DFT results

Al5InGa2Sb2As6 in Pm, No. 6, uniaxial strain ∥ [010]: +2% / r2SCAN+rVV10 / directionally averaged hole effective mass (harmonic mean) 0.313 mₑ
Au4Ag5In3 in P3m1, No. 156 / PET-OMat-S (machine-learned potential) / heat of formation -0.11 eV per atom
CoCrS2Br2, sheet, -1.6% biaxial strain in its plane / PBEsol / magnetization M 0.49 μ_B/atom
V12AlSn3 in Pmmm, No. 47 / WC (remark: doubtful) / electronic density of states near the Fermi level (within about 0.4 eV) 1.270 states/eV per atom
PtInSn in F-43m, No. 216, uniaxial strain ∥ [001]: +1.2% / PBEsol / mass per unit volume 10.80 g/cc / average nearest-neighbour interatomic distance 2.776 Å / minimum distance from In to its nearest neighbors 2.776 Å / largest In–ligand distance in the first coordination shell 2.776 Å / mean ε_trans -0.415 %
SnGeSeTe in Pmn21, No. 31, (010)-plane biaxial strain: +3% / rev-vdW-DF2 / cell length a 4.328 Å / b-axis lattice constant 11.65 Å / unit cell dimension c 4.605 Å / mass per unit volume 5.690 g/cc / average nearest-neighbour interatomic distance 2.764 Å / minimum distance from Sn to its nearest neighbors 2.758 Å
InAlNSb in R3m, -2.25% uniaxial strain along [1-100] / PET-MAD-S 1.6 (machine-learned potential) / V/N 21.4 Å³ per atom
cadmium oxide (CdO) in Fm-3m, No. 225 / PBE+D3(BJ) / V/N 13.3 Å³ per atom [experiment: volume 12.94 Å³/atom (diffraction)]
ordered Sn0.3Ge0.4Si0.3 in R3m, No. 160 / PBEsol / heat of formation 0.10 eV per atom
ordered Mg0.5Zn0.5O in P4/mmm, No. 123, uniaxial strain ∥ [100]: -4.5% / GW (G₀W₀@PBE) / theoretical band-gap energy 3.47 eV [experiment: Mg0.5Zn0.5O (alloy): band gap 4.5 eV (film)]
beta-Ge3N4 in P63/m, +2.4% biaxial strain in the (0001) plane, other dimensions held / r²SCAN (remark: doubtful) / directionally averaged hole effective mass (harmonic mean) 3.295 mₑ
alpha-gallium(III) oxide in R-3c, No. 167, under 15 GPa pressure / PBEsol / V/N 9.2 Å³ per atom [experiment: Ga2O3 (C2/m) at ambient pressure: volume 10.44 Å³/atom (273 K, diffraction)]
ordered MoS0.5Se1.5, freestanding sheet / HSE03 (remark: doubtful) / ionization potential 5.60 eV
Ba4InNbO8 in C2/m, No. 12, under 3 GPa pressure / HSE06@PBE / theoretical minimum direct band gap 4.744 eV
CrAlB3 in Cm, No. 8 / PBEsol / minimum distance from Al to its nearest neighbors 2.225 Å / largest Al–ligand distance in the first coordination shell 2.557 Å
ScSbSeTe2, sheet, +1% biaxial strain in its plane / r²SCAN (remark: doubtful) / ionization potential 5.45 eV
Al2ScN3 in P3m1, No. 156, uniaxial strain ∥ [1-100]: +4.5% / HSE03 / theoretical band-gap energy 4.20 eV
ScBiO3 in P63/mmc, No. 194, under 9 GPa pressure / PET-OMat-S (machine-learned potential) / V/N 14.7 Å³ per atom [experiment: ScBiO3 (C2) at ambient pressure: volume 13.73 Å³/atom (diffraction)]
Na5InS4 in P21/m, -0.75% biaxial strain in the (010) plane / PBEsol / V/N 22.7 Å³ per atom
NiCuCd3P10 in R3m, No. 160 / PBE / magnetization M 0.00 μ_B/atom
LaGa2 in P6/mmm, No. 191 / MACE-MPA-0 (machine-learned potential) (remark: without LO-TO splitting) / highest-frequency Γ mode without LO–TO splitting 223 1/cm
Ba4Sb3 in I-43d, No. 220 / SevenNet-0 (machine-learned potential) / heat of formation -1.13 eV per atom
TaNb2CN2 in C2 / LDA / minimum distance from N to its nearest neighbors 2.208 Å / largest N–ligand distance in the first coordination shell 2.221 Å
ordered SnSe0.75Te0.25 in R-3m, No. 166 / PET-MAD-S 1.6 (machine-learned potential) / heat of formation -0.38 eV per atom
silver chromium disulfide (AgCrS2) in R3m, No. 160 / PBE / lowest zone-centre optic mode frequency (negative when imaginary) 28.37 1/cm
PbGeSSe in Pmn21, No. 31, +3% [001]/[100] shear strain / PBE / electron effective mass m* 0.21 mₑ
kyanite (Al2SiO5), uniaxial [001] strain of +3%, laterally clamped / PBEsol / theoretical minimum direct band gap 5.315 eV [experiment: unstrained Al2SiO5 (kyanite, P-1): band gap 9.4 eV (300 K, normal-incidence specular reflectance)]
ordered GaTe0.5Se0.5 in R3m, No. 160 / PBE+D3(BJ) (remark: without LO-TO splitting) / highest-frequency Γ mode without LO–TO splitting 292 1/cm
ordered Sb2Se0.5Te2.5 in C2/m, No. 12, uniaxial strain ∥ [100]: -1.5% / PET-OMAD-S (machine-learned potential) / V/N 30.3 Å³ per atom
SnSSe in P3m1, No. 156 / PBEsol+D3 / directionally averaged hole effective mass (harmonic mean) 0.578 mₑ
PtVSi in P63/mmc, No. 194, (0001)-plane biaxial strain: +1.5% / CHGNet 0.3.0 (machine-learned potential) / strain energy Es 1.893 meV per atom / mean in-plane stress (negative in compression) 1.683 GPa
Ta2NbN3 in P3, No. 143, uniaxial strain ∥ [11-20]: -1.6% / r²SCAN / strain energy Es 4.313 meV per atom / stress along the uniaxial loading direction (positive for tension) -7.172 GPa